{"formula": "HfTaN2", "sg": "Amm2", "case": "+3% uniaxial strain along [001], other dimensions held", "xc": "PET-OMat-S (machine-learned potential)", "energy relative to the unstrained structure [meV/atom]": 15.81, "applied uniaxial stress (σ > 0 for tension) [GPa]": 14.72}
{"formula": "Co", "sg": "Fm-3m", "xc": "r2SCAN", "D(E) averaged from about 0.2 eV below to about 0.2 eV above E_F [states/eV per atom]": 0.662, "Fermi velocity averaged over the Fermi surface [10⁵ m/s]": 5.407, "spin polarisation of the electronic states near the Fermi level [%]": -60.77, "largest on-site spin moment [Bohr magnetons]": 1.967, "measured": "Co (cubic close-packed (fcc), nanocrystalline, Fm-3m): ordered moment 1.8 μB (film, 21.6 nm, for Co, 300 K, SQUID magnetometry)"}
{"formula": "Zn2SiO4-II", "case": "+1.5% biaxial strain in the (001) plane", "xc": "PBE", "cell volume per atom [Å³ per atom]": 12, "measured": "unstrained Zn2SiO4 (R-3): volume 12.46 Å³/atom (diffraction)"}
{"formula": "MoReSe4", "sg": "P-6m2", "xc": "rev-vdW-DF2", "cell volume per atom [Å³ per atom]": 20}